DFT results

We ran DFT (LDA) on AlGa3NAs3 (space group Pm) (+1% biaxial strain in the (001) plane) and found that its elastic strain energy is 2.141 meV per atom and its avg. in-plane stress (+ = tension) is 1.803 GPa.

We ran DFT-HSE06 on In2B2P3Sb (space group R3m) (remark: doubtful) and found that its calculated bandgap energy is 0.4 eV.

When Al3AgY4 (space group Pmmm) is calculated with DFT-PBEsol, the ρ(300 K) is 61 μΩ-cm.

When Sc4CNO2 (space group I4/mmm) is calculated with r2SCAN+rVV10, the average DOS within approximately ±0.2 eV of the Fermi level is 0.180 states/eV per atom.

We ran DFT-r2SCAN on Nb2ZrTiSi2 (space group I4mm) (remark: without LO-TO splitting) and found that its highest-frequency Γ mode without LO–TO splitting is 390 cm-1.

We ran PET-OMAD-S (machine-learned potential) on AgRbCsSb (space group Ama2) and found that its E_form is -0.4 eV/atom.

We ran DFT-r2SCAN on Mo4V (space group R-3m) and found that its cell volume per atom is 15 Å³ per atom.

We ran DFT-HSE06 on Ni2Nb (space group Fmmm) and found that its cell volume per atom is 13 Å³ per atom.

When cubic perovskite magnesium titanate is calculated with LDA+U, the cell volume per atom is 11 Å³ per atom. In experiments on MgTiO3 (R-3), the volume is 10.25 Å³/atom (diffraction).

We ran PET-OMat-S (machine-learned potential) on CdCaSrAsSb (space group Cmc2_1) and found that its K0 is 36 GPa.

When lithium hexafluoroarsenate (space group Fm-3m) is calculated with DFT-HSE06 (remark: without LO-TO splitting), the highest-frequency Γ mode without LO–TO splitting is 713 cm-1. In experiments on LiAsF6 (R-3), the highest zone-centre phonon is 712 cm⁻¹ (powder, infrared absorption).

When AlPt2Zr2Sb (space group I-42d) is calculated with DFT-PBEsol (remark: doubtful), the electron effective mass is 0.88 m_0.

When Hg2Mg3O5 (space group R-3m) is calculated with DFT-PBEsol, the cell volume per atom is 11 Å³ per atom.

When La2AlSi2 (space group Immm) is calculated with DFT (LDA), the cell volume per atom is 22 Å³ per atom.

When NbTaCaO6 (space group Cm) is calculated with HSE12+SOC, the calculated minimum direct band gap is 5.919 eV.

We ran DFT-PBEsol on RhPt3 (space group P-6m2) and found that its ρph(300 K) along c is 27.88 μΩ-cm, its λep is 0.562 and its mean free path le of conduction electrons at room temperature is 3.283 nm.

We ran HSE12s+SOC on Al2Rh3La (space group P6/mmm) (on the lattice of LaAg3Al2) and found that its calculated bandgap energy is 0.0 eV.

We ran optB88-vdW on GeSb2S2Te2 (space group R3m) and found that its cell volume per atom is 29 Å³ per atom.

We ran GLLB-SC on magnesium telluride (space group P4_2/mnm) (at 0.5 GPa) and found that its calculated minimum direct band gap is 4.562 eV. Measurements on MgTe (F-43m) at ambient pressure find a band gap of 3.6 eV.

We ran SevenNet-0+D3(BJ) (machine-learned potential) on NbTaO2Br4I2 (space group Cm) and found that its lowest ω_opt(Γ) (< 0 if imaginary) is -108.6 cm-1.

When Ga4NP3 (space group P-4m2) is calculated with SevenNet-l3i5+D3(BJ) (machine-learned potential), the cell volume per atom is 18 Å³ per atom.

We ran DFT-HSE06 on AgBaF6 (space group R-3m) and found that its calculated bandgap energy is 0.0 eV.

We ran PET-OMat-S (machine-learned potential) on Ag2SrTe2 (space group P-3m1) and found that its E_form is -0.7 eV/atom.

When AsCrF6 (space group R-3) is calculated with DFT-HSE06, the E_form is -2.5 eV/atom.